Calculated properties

PBE+U gives InMn₄O₈ (P6₃mc) a largest spin moment on one atom of 4.530 μB. LDA+U predicts that rutile FeF₂ (on the lattice of MnF2) has a largest spin moment on one atom of 3.602 μB. As measured, unstrained FeF2 (rutile, P42/mnm) has an ordered moment of 4.05 μB (powder, for Fe, neutron diffraction). PBE+U predicts that Cu₃Cr₄GdO₁₂ (Immm) has a largest spin moment on one atom of 6.840 μB. PBEsol gives MnZnTe₂ (Cm) a largest spin moment on one atom of 4.056 μB.